DFT results

r²SCAN run on PdAgSnSb (P3m1) finished: Debye temperature from elastic constants = 196.3 K
PET-OMAD-S (machine-learned potential) run on Ga4P3N (P-43m) finished: G_H = 55.71 GPa, Hill-averaged Young's modulus = 139.8 GPa, maximum zone-centre phonon frequency ω_max of the modelled cell = 468.9 cm-1, ΔE_mix vs. F-43m GaP and F-43m GaN = 132.5 meV/atom, ν_H = 0.255, hardness (Vickers, empirical estimate) = 8.411 GPa
EAM (force field) run on CsCl-type MgAu (remark: without LO-TO splitting) finished: top zone-centre optical mode = 255 cm-1
PBEsol run on TaW2CN2 (P-6m2) finished: c33 = 876.2 GPa, c44 = 226.6 GPa, free-carrier plasma energy averaged over all directions = 4.755 eV, ω_p (basal plane) = 4.773 eV, intraband plasma energy for polarisation parallel to the c axis = 4.720 eV, direction-averaged ρλ = 12.26 10⁻¹⁶ Ω m²
PET-OMAD-S (machine-learned potential) run on Hf2Au (I4/mmm) finished: cell volume per atom = 19.8 Å³/atom [experiment: volume = 20.19 Å³/atom (diffraction)]
PBEsol run on GaAl2As3 (P3m1) finished: cell volume per atom = 22.9 Å³/atom
WC run on LaHg (R-3m) finished: electronic density of states near the Fermi level (within about 0.4 eV) = 1.167 states/eV per atom
PBEsol run on NaAg2 (Fd-3m) finished: bulk resistivity at room temperature = 5.2 μΩ·cm
r²SCAN run on AlB2-type MgB2 finished: (ρλ)_ab = 8.599 10⁻¹⁶ Ω m², ρλ figure of merit for c-axis transport = 11.09 10⁻¹⁶ Ω m²
r²SCAN run on SrZn2Sb2 (P-3m1), +4.5% biaxial strain in the (0001) plane finished: total energy per atom referenced to zero strain = 30.99 meV/atom, average in-plane stress (tensile positive) = 3.695 GPa
PET-OMat-S (machine-learned potential) run on V (Im-3m), uniaxial [001] strain of +1.5% finished: cell volume per atom = 13.5 Å³/atom [experiment: unstrained V (Im-3m): volume = 13.88 Å³/atom (diffraction)]
PBE run on HfZrN2 (P4/mmm) finished: electronic density of states near the Fermi level (within about 0.2 eV) = 0.320 states/eV per atom, mean Fermi velocity ⟨v_F⟩ = 9.809 10⁵ m/s